First-principles data

When InSnBi (Cm, No. 8) is calculated with DFT (r2SCAN) (remark: doubtful: it includes the strain energy of another functional's geometry), the formation energy from the elements is 0.10 eV atom⁻¹.
When PuOs2 (Fd-3m) is calculated with SOGGA, the V/N is 17.1 Å³ per atom. In the lab, it shows a volume of 17.79 Å³/atom (diffraction).
When BaAu2SiS3Se (P1, No. 1) is calculated with MACE-MPA-0 (machine-learned potential) (remark: without LO-TO splitting), the highest-frequency Γ mode without LO–TO splitting is 450 cm-1.
We ran PET-OMat-S (machine-learned potential) on Co6Cu3AlIn2 (C2/m, No. 12) and found that its VRH shear modulus G is 54.01 GPa, its E_VRH is 143.2 GPa, its VRH Poisson's ratio is 0.325, its longitudinal acoustic velocity (polycrystalline average) is 4.926 km s⁻¹, its transverse sound velocity v_t of the polycrystalline aggregate is 2.507 km s⁻¹ and its Θ_D (elastic) is 356.7 K.
When Sc6MgZnN2 (R32, No. 155) is calculated with DFT (r2SCAN), the V/N is 17.7 Å³ per atom.
When Al (Im-3m) is calculated with DFT (r2SCAN), the V/N is 16.1 Å³ per atom. Measurements on Al (Fm-3m) find a volume of 16.41 Å³/atom (diffraction).
We ran PET-OMAD-S (machine-learned potential) on Cd4MgSTe4 (R3m, No. 160) and found that its lowest optical phonon frequency at Γ (imaginary shown as negative) is 20.37 cm-1.
We ran rev-vdW-DF2 on Hf2WS2Se4 (P3m1, No. 156) and found that its formation energy from the elements is -1.06 eV atom⁻¹.
When NaBaSnNbO6 (F-43m, No. 216) is calculated with DFT-PBEsol, the theoretical density is 5.904 g/cc, the mean NN distance is 2.161 Å, the length of lattice vector a is 8.074 Å and the average distance from the Sn site to its 6 nearest neighbors is 2.060 Å.
When V2OF5 (C2, No. 5) (-3.6% biaxial strain in the (001) plane) is calculated with DFT-PBEsol, the V/N is 12.2 Å³ per atom.
When BiO2 (C2/c, No. 15) (+1.5% biaxial strain in the (100) plane) is calculated with hybrid DFT (HSE06), the length of lattice vector a is 12.36 Å, the lattice parameter b is 5.196 Å, the unit-cell parameter c is 5.777 Å, the theoretical density is 8.855 g/cc, the mean NN distance is 2.102 Å and the shortest bond length from Bi to its first coordination sphere is 2.086 Å. Experimentally, BiO2 (C2/c) has a = 12.367, b = 5.118, c = 5.567 Å (powder diffraction, on the paper's own axes).
We ran GFN1-xTB (tight binding) on AuRh7 (Fm-3m, No. 225) (-2.4% uniaxial strain along [110]) and found that its elastic strain energy is 4.259 meV/atom and its σ_uniaxial (tensile > 0) is -4.423 GPa.